DFT results

titania-II (space group Pbcn, no. 60), ε_biax = -1% in the (001) plane
functional: HSEsol
computed band gap: 4.0 eV
measured: TiO2 (Pbcn): band gap = 3.18 eV (powder, nanostructure, valence-loss EELS and UV-VIS diffuse reflectance)

Mg2TiMnO6 (space group P4/mmm)
functional: PBEsol
remark: not the ground state
computed band gap: 0.0 eV